First-principles data

## Pt2Ru5(010) surface (space group #71), 5.7 Å thick layer
PBEsol results
density of electronic states g(E) within roughly 0.2 eV on either side of the Fermi level: 1.296 states/eV per atom

## Ag4Au3 (space group #71)
MACE-MPA-0 (machine-learned potential) results
minimum optical phonon frequency ω_min at the Γ point (imaginary modes negative): 33.78 1/cm

## AgHfSc(001) surface (space group #62), 18.1 Å thick layer
HSE03 results
density of electronic states g(E) within roughly 0.2 eV on either side of the Fermi level: 1.148 states/eV per atom

## Ca2GaIn5 (space group #139)
HSE06 results
density of electronic states g(E) within roughly 0.4 eV on either side of the Fermi level: 0.433 states/eV per atom

## MgSe2Zn (space group #156), point defect Sb_Se (next to 1 Mg and 3 Zn), 1 in every 18 substituted
PET-OMat-S+D3(BJ) (machine-learned potential) results
substitution energy: 2.31 eV

## BiClF2 (space group #63)
PET-MAD-S 1.6 (machine-learned potential) results
formation energy: -2.13 eV atom⁻¹

## CaMgIn (space group P31m), neutral Mg-on-Ca antisite, 27-atom cell
r2SCAN results
density of electronic states g(E) within roughly 0.4 eV on either side of the Fermi level: 0.520 states/eV per atom

## CrPd4(001) surface (space group #87), 3.9 Å thick layer
HSE06 results
remark: not the ground state
vacuum work function: 4.67 eV

## Al3NiRh2(110) surface (space group #123), 6.3 Å thick layer
HSE06 results
vacuum work function: 4.78 eV

## Co3Ta (space group #139)
PBEsol results
density of electronic states g(E) within roughly 0.2 eV on either side of the Fermi level: 1.093 states/eV per atom
mean magnitude of the group velocity on the Fermi surface: 2.435 10⁵ m/s
spin polarization near EF: -31.57 %
highest spin moment of any atom: 0.898 μ_B

## B2GdRu2(001) surface (space group #70), 9.7 Å thick layer
PBEsol results
magnetic moment per atom: 1.41 Bohr magnetons per atom

## Co6Ge3MnV2 (space group #71)
r2SCAN results
V/N: 11.7 Å3/atom

## Mo3Ti4(110) surface (space group #12), 8.0 Å thick layer
HSE06 results
density of electronic states g(E) within roughly 0.2 eV on either side of the Fermi level: 0.779 states/eV per atom

## CuHf3 (space group #123)
r2SCAN results
lattice parameter a: 3.149 Å
lattice parameter c: 7.844 Å

## HfGaAl (space group P4/nmm)
PET-MAD-S 1.6 (machine-learned potential) results
remark: without LO-TO splitting
highest-frequency Γ mode without LO–TO splitting: 339 1/cm

## SeSnTe (space group #11)
r2SCAN+rVV10 results
lattice parameter a: 6.225 Å
unit-cell edge length b: 4.104 Å
lattice parameter c: 7.085 Å
density: 6.111 g/cm^3
average nearest-neighbor distance: 2.802 Å
mean Se–neighbor distance (3 nearest neighbors): 2.732 Å

## BiNa2SbTe4 (space group #10), neutral point defect Va_Te (next to 2 Bi, 3 Na and 1 Sb), supercell size: 32 atoms, reference: pure elements
r2SCAN+D3(BJ)-ATM+SOC results
remark: doubtful: it includes the strain energy of another functional's geometry
E_f: 1.95 eV

## Cu2CdSiS4 (space group Pmn21), Sb substituting for Cd, 1 in 4
r2SCAN results
substitution energy: 2.71 eV

## Fe3Ga2, thin film exposing the (10-11) face, ~8 Å thick, outermost Fe replaced by Ru
HSE06 results
magnetic moment per atom: 1.44 Bohr magnetons per atom

## Al9NiRu2Ti4 (space group #99), neutral point defect Va_Ru (site 1 of 2), 32-atom simulation cell
HSE06 results
density of electronic states g(E) within roughly 0.4 eV on either side of the Fermi level: 0.495 states/eV per atom

## Al2Mo3W2 (space group #166)
PET-OMat-S (machine-learned potential) results
C44: 61.68 GPa
highest Gamma-point phonon wavenumber of the calculated cell: 315.4 1/cm
alloy formation enthalpy from the R-3m parent compounds Al2W5 and Al2Mo5: -31.80 meV atom⁻¹
νH: 0.325
polycrystalline longitudinal elastic wave velocity vl: 5.352 km s⁻¹
vt (polycrystal): 2.727 km s⁻¹

## CoMoRu2(11-20) surface (space group #187), 5.4 Å thick layer
r2SCAN results
density of electronic states g(E) within roughly 0.2 eV on either side of the Fermi level: 0.932 states/eV per atom
spin polarization near EF: -16.03 %
highest spin moment of any atom: 2.196 μ_B

## Co3FeIr4 (space group #139), neutral point defect Ir_Co (next to 4 Fe and 8 Ir), 32-atom simulation cell
PBEsol results
density of electronic states g(E) within roughly 0.4 eV on either side of the Fermi level: 1.286 states/eV per atom
spin polarization near EF: 1.29 %
total spin magnetic moment of the cell: 15.01 μ_B
highest spin moment of any atom: 1.933 μ_B

## Pt3Ti2Zr3 (space group #193), neutral point defect Pt_Zr, supercell size: 32 atoms, reference: pure elements
PBEsol results
E_f: 0.21 eV

## Sr2CoGe2O7 (space group P-421m), neutral O vacancy (next to 2 Ge), 48-atom cell
PBEsol results
remark: doubtful
calculated largest gap near EF: 0.715 eV

## BeCd4Te5 (space group #44)
PBEsol results
CBM effective mass: 0.09 m₀

## AgAl6(101) surface (space group #139), 8.6 Å thick layer
TASK results
density of electronic states g(E) within roughly 0.2 eV on either side of the Fermi level: 0.366 states/eV per atom

## AgAl4Ca2Ga3 (space group #21)
HSE06 results
density of electronic states g(E) within roughly 0.4 eV on either side of the Fermi level: 0.226 states/eV per atom

## MgNSc2(10-10) surface (space group #194), 11.1 Å thick layer
PBEsol results
surface energy σ: 1.50 J m-2

## elemental phosphorus (P) (space group #164), ultrathin sheet, number of layers: 2
HSEsol results
calculated energy gap: 1.82 eV
experiment: P (black phosphorus, 3 layers, Cmce): optical gap = 0.84 eV (few layers, 3 layers, 300 K, photoluminescence)

## AlGa2InSb4 (space group #115), point defect Cd_In, 1 in every 4 substituted
HSE06 results
calculated largest gap near EF: 0.644 eV
calculated gap between the highest occupied and lowest unoccupied levels: 0.000 eV

## wolframite-type FeVO4 (space group P2/c), (001) surface, 7.1 Å film
PBEsol results
remark: not the ground state
magnetic moment per atom: 0.83 Bohr magnetons per atom